DFT results

orthorhombic CuAsH4 (#65), at 4 GPa; rev-vdW-DF2; volume 8.5 Å³ per atom
GaAl3N4 (P1), Cm order with 42% unlike pairs; HSE (remark: doubtful: it includes the strain energy of another functional's geometry); energy relative to the Pm order 0.611 meV/atom
cubic Cu3Ni2Pd5B2 (#216); GGA-PBE; net magnetic moment 0.04 μB per atom
monoclinic InYB2N4 (#8); GGA-PBE; lattice constant a 12.49 Å; lattice constant b 2.880 Å; lattice constant c 6.498 Å; density 4.547 g/cm³; mean distance to the nearest neighbour 1.685 Å; β of the conventional cell 118.4 °
hexagonal ordered Ta0.4Nb0.6N (#187), +1.6% biaxial strain in the (0001) plane; PET-OMat-S (machine-learned potential); volume 11.3 Å³ per atom
cubic MgCsF3 (#221), +1.5% uniaxial strain along [111]; PBE+D3(BJ); volume 15.1 Å³ per atom
cubic In3BP4 (#215); PET-OMat-S (machine-learned potential); shear modulus (Hill average) 39.50 GPa; Young's modulus (Hill average) 100.6 GPa; elastic constant C11 111.3 GPa; elastic constant C12 55.04 GPa; elastic constant C44 49.58 GPa; Poisson's ratio (Hill average) 0.273
orthorhombic SnHfO4 (#51); LDA; hole mass (harmonic mean over directions) 3.796 m_e
RuRhAl2 (P4/mmm); PET-OMat-S (machine-learned potential); formation energy -0.90 eV per atom
tetragonal InSb (#123), at 1.5 GPa; GGA-PBE; volume 28.8 Å³ per atom [measured: InSb (F-43m) at ambient pressure: volume 33.85 Å³/atom (diffraction)]
trigonal SnSi5C4Ge2 (#156), -0.5% uniaxial strain along [1-100]; GFN1-xTB (tight binding); density of states within about 0.4 eV of the Fermi level 0.148 states/eV per atom
tetragonal RuSrO3 (#140), +1% uniaxial strain along [110]; CHGNet 0.3.0 (machine-learned potential); volume 12.6 Å³ per atom [measured: unstrained RuSrO3 (Pnma): volume 12.08 Å³/atom (diffraction)]
cubic ordered Al0.75In0.25P (#215); GGA-PBEsol; lattice constant a 5.567 Å; density 3.076 g/cm³; mean distance to the nearest neighbour 2.395 Å; shortest distance from Al to its first shell of neighbours 2.378 Å; longest distance from Al to its first shell of neighbours 2.378 Å
Pb3S2Se (I4/mmm), +2.4% biaxial strain in the (001) plane, other dimensions held; SevenNet-l3i5 (machine-learned potential); energy relative to the unstrained cell 11.84 meV/atom; mean in-plane stress, positive in tension 2.641 GPa
tetragonal BiMn2NaO4 (#129); PBE+U; formation energy -1.73 eV per atom
tetragonal Al2AgTi (#123), at 6 GPa; LDA; volume 14.6 Å³ per atom
4H-Ge; PET-OMAD-S (machine-learned potential); bulk modulus 62 GPa [measured: Ge (Fd-3m): bulk modulus 77.2 GPa]
β1-Ni3Si; r²SCAN; volume 10.4 Å³ per atom
tetragonal MnBa2O3F (#129); PBE+U; net magnetic moment 0.57 μB per atom
orthorhombic ordered CdS0.5Se0.5 (#31); PBE0; computed band gap 2.42 eV
orthorhombic WNb (#65); WC; formation energy -0.05 eV per atom
orthorhombic Mo2W2Nb3 (#42), +2.25% biaxial strain in the (001) plane; r²SCAN; computed band gap 0.00 eV
tetragonal TaGaBa2O6 (#123), +2.4% biaxial strain in the (100) plane; GGA-PBE; volume 14.3 Å³ per atom
GaAsP2Se6 (P21), -2% biaxial strain in the (100) plane; GGA-PBEsol; longest distance from Se to its first shell of neighbours 2.566 Å; strain normal to the (100) plane 0.910 %